Simulation summary

[PBE+D3] rock-salt calcium selenide: average volume per atom = 26 A^3/atom
[revPBE+D3(BJ)] Ga2TeSe [R3m], at 8 GPa (remark: without LO-TO splitting): ω_max(Γ) = 331 cm⁻¹
[DFT (PBE)] w-boron nitride, (0001)-plane biaxial strain: -3%: average volume per atom = 6 A^3/atom [observed: unstrained BN (F-43m): volume = 5.91 Å³/atom (diffraction)]
[DFT (PBE)] MgS3Se3Zn5 [Pm]: average volume per atom = 23 A^3/atom
[optB88-vdW] CoCu2Ni [Cm], on the lattice of CoPt2Ni: magnetic moment per atom = 0.6 μB per atom
[optB88-vdW] ordered Mg0.5Hg0.5I2 [P-4m2], (001)-plane biaxial strain: -1.5%: energy difference ΔE with respect to the unstrained lattice = 1.257 meV/atom, mean biaxial stress (tension positive) = -0.329 GPa
[DFT (PBE)] PbPdSr4 [Pmn21], -3.6% [010] uniaxial strain: unit cell dimension a = 5.411 Å, cell length b = 8.024 Å, cell parameter along the c axis = 10.15 Å, density ρ = 5.003 g/cc, avg. NN distance rNN = 3.220 Å, minimum first-shell coordination distance d_min of Pb = 3.379 Å
[DFT (PBE)] carbon (C), atomically thin sheet, -1.2% in-plane biaxial strain: wavenumber of the lowest-lying optical phonon at the Brillouin zone centre (negative if imaginary) = 873.1 cm⁻¹